Computed values

B20 RuGe (space group P213, #198) by MACE-MPA-0 (a learned potential that was trained on PBE), at its own relaxed structure and not DFT's → volume per atom 15 A^3/atom
diyttrium carbide electride by r2SCANh → volume per atom 23 A^3/atom; vs experiment: volume = 22.71 Å³/atom (diffraction)
tungsten oxytetrachloride (WOCl4) (space group I4, #79) by optB88-vdW → volume per atom 23 A^3/atom; vs experiment: volume = 23.94 Å³/atom (diffraction)
CeIn3 (space group Pm-3m) by r2SCAN → volume per atom 26 A^3/atom; vs experiment: volume = 25.80 Å³/atom (diffraction)
cubic sodium chlorate by HSE06 → volume per atom 14 A^3/atom; vs experiment: volume = 14.05 Å³/atom (diffraction)
Cs2Hg3S4 (space group Ibam, #72) by vdW-DF2 → volume per atom 33 A^3/atom; vs experiment: volume = 29.19 Å³/atom (293 K, diffraction)
TlAgTe2 (space group I-4m2, #119) by vdW-DF-cx → volume per atom 28 A^3/atom; vs experiment: volume = 29.23 Å³/atom (diffraction)
monoclinic WO3 (space group P21/c) by BEEF-vdW → volume per atom 14 A^3/atom; vs experiment: volume = 13.24 Å³/atom (diffraction)
HfRh (space group Pm-3m) by HSE06 → volume per atom 17 A^3/atom; vs experiment: volume = 16.80 Å³/atom (diffraction)
hexagonal palladium silicide by r2SCAN+D4 → volume per atom 14 A^3/atom; vs experiment: volume = 13.94 Å³/atom (diffraction)
B2 YAu by HSE06 → volume per atom 23 A^3/atom; vs experiment: volume = 22.54 Å³/atom (diffraction)
BGSe (BaGa4Se7) (space group Pc, #7) by LDA → volume per atom 25 A^3/atom; vs experiment: volume = 26.01 Å³/atom (93 K, diffraction)